{"compound": "AlGaAsSb", "space_group": "R3m", "method": "GW (G0W0@PBE)", "calculated smallest valence-to-conduction band gap at the same k-point [eV]": 0.942}
{"compound": "BiCuTe2", "space_group": "R-3m", "method": "r²SCAN", "density [g/cm3]": 8.142, "average nearest-neighbor distance ⟨d_NN⟩ [Å]": 2.929, "a-axis lattice constant [Å]": 4.241, "c-axis lattice parameter [Å]": 20.73, "Te-site bond length averaged over the 6 nearest neighbours [Å]": 3.004}
{"compound": "BiAuSSe", "space_group": "R3m", "system": "at 3 GPa", "method": "PBEsol", "calculated energy band gap [eV]": 0.88}
{"compound": "ordered Cd0.5Zn0.5S", "space_group": "P3m1", "method": "PBEsol", "lowest optical phonon frequency at Γ (imaginary shown as negative) [1/cm]": 53.83}
{"compound": "SnZnAg2S4", "space_group": "Pmn2_1", "method": "r²SCAN", "K_0 [GPa]": 60}
{"compound": "paraelectric NbLiO3", "method": "SCAN", "volume [Å³/atom]": 10.8, "experimental value": "volume = 10.29 Å³/atom (diffraction)"}
{"compound": "K3TaO8", "space_group": "I-42m", "system": "-0.75% biaxial strain in the (001) plane", "method": "r²SCAN", "volume [Å³/atom]": 14.8}
{"compound": "Al2O3", "space_group": "R3m", "system": "-3% biaxial strain in the (0001) plane, other dimensions held", "method": "rigid-ion Morse (force field)", "remark": "without LO-TO splitting", "highest phonon wavenumber at q = 0 (without LO–TO splitting) [1/cm]": 919, "experimental value": "unstrained Al2O3 (corundum, R-3c): highest zone-centre phonon = 751 cm⁻¹ (ceramic, Raman backscattering)"}
{"compound": "ScInN2", "space_group": "R-3m", "system": "+2% biaxial strain in the (0001) plane", "method": "PBE", "remark": "without LO-TO splitting", "highest phonon wavenumber at q = 0 (without LO–TO splitting) [1/cm]": 540}
{"compound": "ordered AlAs0.5P0.5", "space_group": "P-4m2", "system": "+3% uniaxial strain along [001], other dimensions held", "method": "GFN1-xTB (tight binding)", "energy relative to the unstrained structure [meV/atom]": 5.713, "uniaxial stress (tension positive) [GPa]": 2.832}
{"compound": "AuCuGa2O4", "space_group": "P-6m2", "system": "at 6 GPa", "method": "PET-OMat-S (machine-learned potential)", "volume [Å³/atom]": 11.5}
{"compound": "FeCrSc2B4", "space_group": "Pmmn", "method": "PBE", "E_f [eV atom⁻¹]": -0.39}